DFT results

MS-PBEl predicts that LaNi2In (space group P6_3/mmc, no. 194) (remark: doubtful: it includes the strain energy of another functional's geometry) has a structural energy difference relative to the Pmma form of 64.35 meV per atom.
r²SCAN predicts that LiCr11O17 (space group R3m, no. 160) has a largest on-site spin moment of 3.360 μB.
AM05+SOC predicts that ScNi2TaO6 (space group R3, no. 146) has a largest on-site spin moment of 1.381 μB and a maximum absolute local orbital moment of 0.156 μB.
r²SCAN predicts that Cr2ZnGa (space group I4/mmm, no. 139) (remark: doubtful) has a magnetization M of 0.0 μ_B/atom.
r2SCAN+SOC gives Ba3Mg6Pt3Ag2Au (space group Fmm2, no. 42) (biaxially strained by -3% in the (010) plane) (remark: doubtful: the average over energy may be far from the value at the Fermi level itself, and can even change the other way) an electronic DOS in a window of about ±0.4 eV centered on the Fermi energy of 0.425 states/eV per atom.
r2SCAN+rVV10 gives PdSiSe3 (space group C2/m) a unit-cell edge length a of 14.63 Å, a unit-cell parameter b of 3.581 Å, a unit-cell edge length c of 9.490 Å, a density of 5.152 g/cm³, a mean nearest-neighbor separation of 2.322 Å and a β (conventional cell) of 105.6 degrees.
HSE06+D3(BJ) predicts that NbSn2Se2S4 (space group C2/m) (-1.5% biaxial strain in the (001) plane) has an electronic DOS in a window of about ±0.2 eV centered on the Fermi energy of 0.148 states/eV per atom, an E_strain of 3.572 meV per atom and a mean in-plane stress σ∥ (positive = tensile) of -1.855 GPa.
HISS gives PbSnS2 (space group Amm2, no. 38) (remark: doubtful) a harmonic mean of the directional hole effective masses of 0.213 m_0.
LAK predicts that PtCo2CuAl4 (space group R-3m, no. 166) has an electronic DOS in a window of about ±0.2 eV centered on the Fermi energy of 0.271 states/eV per atom.
MACE-MPA-0 (machine-learned potential) gives Ti3Ru2Tl3 (space group P-62m, no. 189) a C44 of 44.72 GPa, a Poisson's ratio νH in the Hill approximation of 0.332, an aggregate compressional wave velocity VP of 3.983 km/s, a vt (polycrystal) of 1.996 km/s and a Debye temperature from elastic wave velocities of 253.5 K.
RS-DDH predicts that La2Zr2O7 (space group Fd-3m) (+1.2% biaxial strain in the (111) plane) has a calculated bandgap energy of 6.2 eV.
r²SCAN gives MgPt2 (space group Pnma, no. 62) an atomic volume of 15 Å^3/atom.
PBEsol predicts that Sr4In2Zn6Sn3Ge5 (space group Fmm2) (+1.5% biaxial strain in the (001) plane) has an electronic DOS in a window of about ±0.4 eV centered on the Fermi energy of 0.236 states/eV per atom, an E_strain of 3.506 meV per atom and a mean in-plane stress σ∥ (positive = tensile) of 1.514 GPa.
RPA@r2SCAN predicts that WB2 (space group R-3m, no. 166) has an E_f of -0.3 eV/atom.
BEEF-vdW gives Mg2Sc2Pd3Pt9 (space group Cm, no. 8) (Cm configuration, 42% heteroatomic pairs) a calculated bandgap energy of 0.0 eV.
r2SCAN+rVV10 gives Mn2GeI6 (space group P-31m, no. 162) a lowest optical-branch frequency at the BZ center (negative for an imaginary mode) of 52.01 cm-1.
PBEsol predicts that In2Ge2Te7 (space group C2/m, no. 12) has an E_f of 0.0 eV/atom.
PBEsol predicts that In2Al3PAs4 (space group Imm2, no. 44) (biaxially strained by +1% in the (001) plane) (remark: doubtful) has an ε(0) of 14.
WC predicts that Ba2RuFeS6 (space group Fm-3m) (remark: doubtful: it includes the strain energy of another functional's geometry) has an E_f of -0.9 eV/atom.
r²SCAN gives BeHgMgS3 (space group Imm2, no. 44) a density of 4.431 g/cm³, a mean nearest-neighbor separation of 2.320 Å, a unit-cell edge length a of 3.794 Å, a unit-cell parameter b of 3.822 Å, a unit-cell edge length c of 17.06 Å and an average distance from the Mg site to its 4 nearest neighbors of 2.419 Å.
HSE12s gives hcp Li (space group P63/mmc) a C13 of 4.07 GPa, a C33 of 30.43 GPa, a C44 of 3.65 GPa, a Poisson's ratio νH in the Hill approximation of 0.314, an aggregate compressional wave velocity VP of 6.110 km/s and a vt (polycrystal) of 3.180 km/s. Experimentally, Li (Im-3m) has a Poisson's ratio of 0.346 (Voigt-Reuss-Hill average of measured elastic constants), a longitudinal speed of sound of 6030 m/s and a transverse speed of sound of 2.3 km/s (polycrystal, 295 K, ultrasonic pulse-echo).
r²SCAN gives Ta12NiRh3 (space group Fm-3) a density of 15.65 g/cm³, a mean nearest-neighbor separation of 2.636 Å, a unit-cell edge length a of 10.25 Å and an average distance from the Ni site to its 12 nearest neighbors of 2.852 Å.
PBEsol predicts that fluorite-type LaH2 has a C44 of 47.78 GPa, a Poisson's ratio νH in the Hill approximation of 0.289, an aggregate compressional wave velocity VP of 4.552 km/s, a vt (polycrystal) of 2.481 km/s and a Debye temperature from elastic wave velocities of 337.3 K. In experiments on it, the Debye temperature is 243 K.
r2SCAN+D3(BJ) predicts that Sr2CaBr6 (space group C2/m) (+1.5% uniaxial strain along [001], other dimensions held) has a calculated minimum direct band gap of 4.910 eV.
PBEsol predicts that WO2 (space group Fm-3m, no. 225) has a bulk modulus of 328 GPa.
WC gives Ca5Au2 (space group C2/c, no. 15) (-3.6% strain along the [010] axis, no transverse cell relaxation) an electronic DOS in a window of about ±0.4 eV centered on the Fermi energy of 0.817 states/eV per atom.
PET-OMat-S (machine-learned potential) gives HfOS (space group P2_13, no. 198) (uniaxial [001] strain of +3%) an atomic volume of 16 Å^3/atom.
LDA gives RhCo6Pt (space group P-6m2, no. 187) an atomic volume of 11 Å^3/atom.
PET-OMat-S (machine-learned potential) predicts that Al3NiPt (space group P3m1, no. 156) has an E_f of -0.8 eV/atom.
r²SCAN gives LaBiS (space group P4/nmm, no. 129) (biaxially strained by -0.8% in the (001) plane) (remark: doubtful: the k-mesh, or the interpolation on it, may be too coarse) an electronic DOS in a window of about ±0.2 eV centered on the Fermi energy of 0.073 states/eV per atom.
HSE06+D3 predicts that TiCl2 (space group Fmm2, no. 42) (biaxially strained by -0.5% in the (010) plane) has an atomic volume of 19 Å^3/atom.
optPBE-vdW gives Hf3ZrSe3Te5 (space group P3m1, no. 156) an atomic volume of 30 Å^3/atom.